Calculated properties

Compound & Space group & Theory & Remark & Result & measured \\
\hline
BaSr2HfSn2O9 & P3m1 & HSE & - & ΔH$_{f}$ -2.65 eV atom⁻¹ & - \\
AgCu & Pm$\bar{3}$m & MACE-MPA-0 (machine-learned potential) & - & C$_{11}$ 94.81 GPa; C$_{12}$ 101.7 GPa; C$_{44}$ 65.61 GPa & - \\
CsLiSO4 & F-43m & GGA-PBEsol & - & average volume per atom 16.8 Å^3/atom & CsLiSO4 (Pnma): volume = 16.25 Å³/atom (diffraction) \\
TiMoN2 & Amm2 & PET-OMat-S (machine-learned potential) & - & B$_{0}$ 316 GPa & - \\
Na3AuTe2 & R-3c & r²SCAN+D4 & - & static relative permittivity 8.8 & - \\
V3Nb3Pt2 & R32 & GGA-PBEsol & - & B$_{0}$ 227 GPa & - \\
In3Al2As5 & I-4m2 & r²SCAN & - & calculated direct band gap 0.855 eV & - \\
In$_{3}$Ga$_{2}$P$_{2}$As$_{3}$ & C2 & GGA-PBEsol & doubtful: the gap is so narrow that the bands may be inverted & orientationally averaged effective hole mass (harmonic average) 0.061 m₀ & - \\
CsZnSb & P$\bar{6}$m2 & GGA-PBEsol & - & orientationally averaged effective hole mass (harmonic average) 0.114 m₀; polycrystalline shear modulus in the Voigt-Reuss-Hill approximation 17.89 GPa; Hill-averaged Young's modulus 44.09 GPa; C$_{11}$ 72.66 GPa; C$_{12}$ 24.40 GPa & - \\
In$_{3}$BP$_{3}$Sb & P3m1 & PET-OMAD-S (machine-learned potential) & - & B$_{0}$ 61 GPa & - \\
RuRhCdSn & F-43m & rev-vdW-DF2 & - & D(E) averaged from about 0.2 eV below to about 0.2 eV above E$_{F}$ 0.364 states/eV per atom; mean Fermi speed 6.407 10⁵ m/s; polycrystalline shear modulus in the Voigt-Reuss-Hill approximation 73.69 GPa; Hill-averaged Young's modulus 193.8 GPa; C$_{11}$ 252.2 GPa; C$_{12}$ 135.7 GPa & - \\
Ta$_{8}$ZrNb & P$\bar{1}$ & HSE & - & D(E) averaged from about 0.4 eV below to about 0.4 eV above E$_{F}$ 1.144 states/eV per atom; maximum zone-centre phonon frequency ω$_{max}$ of the modelled cell 173.3 cm-1 & - \\